Calculated properties

MS2 predicts that bixbyite In2O3 (Ia-3) has an E_form of -1.59 eV/atom. In experiments on In2O3 (Ia-3), the formation enthalpy is -925.79 kJ/mol (cubic, 298.15 K).
MS2 gives W10O29 (P2/m) an E_form of -2.13 eV/atom. Experiment gives it a formation enthalpy of -16200 kJ/mol for W20O58, or -2.15 eV/atom (monoclinic).
r²SCANh gives Cu2MnAl Heusler alloy (Fm-3m, No. 225) an E_form of -0.23 eV/atom.
DFT-PBE gives monoclinic LaPO4 (lanthanum phosphate) (P2_1/c, No. 14) an E_form of -3.02 eV/atom. Measurements on LaPO4 (P21/c) find a formation enthalpy of -1994 kJ/mol, or -3.445 eV/atom (powder, 298 K, oxide melt solution calorimetry).
DFT-PBEsol predicts that cubic NaBrO3 (sodium bromate) (P2_13, No. 198) has an E_form of -0.64 eV/atom. In experiments on NaBrO3 (P213), the formation enthalpy is -334.1 kJ/mol (298.15 K, National Bureau of Standards evaluation of thermochemical measurements).
DFT (LDA) predicts that α-antimony tetroxide has an E_form of -1.66 eV/atom. When it is measured, the formation enthalpy is -214 kcal/mol for Sb2O4 (orthorhombic, 298 K).
DFT-r2SCAN gives orthorhombic YbCl2 (ytterbium(II) chloride) (Pbca, No. 61) an E_form of -2.62 eV/atom. In experiments on YbCl2 (Pbca), the formation enthalpy is -800 kJ/mol, or -2.76 eV/atom (298 K).
LAK gives antifluorite potassium sulfide an E_form of -1.30 eV/atom. As measured, it has a formation enthalpy of -1.32 eV/atom (298 K).
r²SCAN+D3 gives SrAuSi3 (I4mm) an E_form of -0.41 eV/atom.
r²SCAN0 predicts that PbTaSe2 (P-6m2) has an E_form of -0.83 eV/atom.
revTPSS predicts that anti-CdCl2-type diyttrium carbide has an E_form of -0.39 eV/atom.
MACE-MPA-0 (a learned potential that was trained on PBE), at its own relaxed structure and not DFT's gives K2SiO3 (P21/c) an E_form of -2.29 eV/atom. As measured, K2SiO3 (phase not stated) has a formation enthalpy of -357.1 kcal/mol, or -2.581 eV/atom (single crystal, 298 K).
optB88-vdW predicts that Na2B8O13 (P21/c) has an E_form of -2.58 eV/atom. In the lab, Na2B8O13 (P21/c) shows a formation enthalpy of -1413.2 kcal/mol (298 K).
vdW-DF2 gives hexagonal Zn2Mo3O8 (P6_3mc, No. 186) an E_form of -2.06 eV/atom.
PBE+D3 gives EuTiO3 (Pm-3m) an E_form of -3.22 eV/atom.
RPA predicts that CsCl-type YCu (at the r2SCAN geometry) has an E_form of -0.24 eV/atom. In the lab, it shows a formation enthalpy of -39 kJ/mol.
DFT-PBE predicts that NaCl-type rubidium bromide has an E_form of -1.77 eV/atom. In the lab, it shows a formation enthalpy of -394.59 kJ/mol (298 K).
r²SCAN0 predicts that rhombohedral LaIr3 (R-3m, No. 166) has an E_form of -0.66 eV/atom.
r²SCAN0 predicts that pyrochlore La2Hf2O7 (Fd-3m) has an E_form of -3.93 eV/atom.
DFT-HSE06 gives Tl2TeBr6 (P4/mnc) an E_form of -0.65 eV/atom.
DFT-r2SCAN gives trigonal CaZn2P2 (P-3m1, No. 164) an E_form of -0.85 eV/atom.
PBE+D3 predicts that dolerophanite (copper oxysulfate) has an E_form of -0.89 eV/atom. In experiments on it, the formation enthalpy is -223.8 kcal/mol (single crystal, 298 K).
HSE06+D3 predicts that tetragonal YNi2B2C (yttrium nickel borocarbide) (I4/mmm, No. 139) has an E_form of -0.55 eV/atom.
DFT (LDA) gives KTiO(AsO4) (Pna21) an E_form of -2.43 eV/atom.
B3LYP gives C15 LuRh2 an E_form of -0.92 eV/atom.
r²SCAN+rVV10 gives Cs2NaBiCl6 (Fm-3m) an E_form of -1.94 eV/atom.
AM05 gives orthorhombic CsTmZnTe3 (Cmcm, No. 63) an E_form of -1.05 eV/atom.
revPBE gives LuMnO3 (P63cm) an E_form of -2.50 eV/atom.
BEEF-vdW predicts that tetragonal HfGeO4 (hafnium germanate) (I4_1/a, No. 88) has an E_form of -2.55 eV/atom.
DFT-PBE predicts that orthorhombic strontium plumbate has an E_form of -1.71 eV/atom. Measurements on SrPbO3 (Pnma) find a formation enthalpy of -949.4 kJ/mol (powder, 298.15 K, isoperibol solution calorimetry in 6M HCl).
r²SCAN+D4 gives MgB4 (Pnma) an E_form of -0.18 eV/atom. Measurements on MgB4 (Pnma) find a formation enthalpy of -25.1 kcal/mol (298 K, high-temperature equilibrium).
DFT-r2SCAN predicts that trippkeite (copper(II) metaarsenite) has an E_form of -1.13 eV/atom.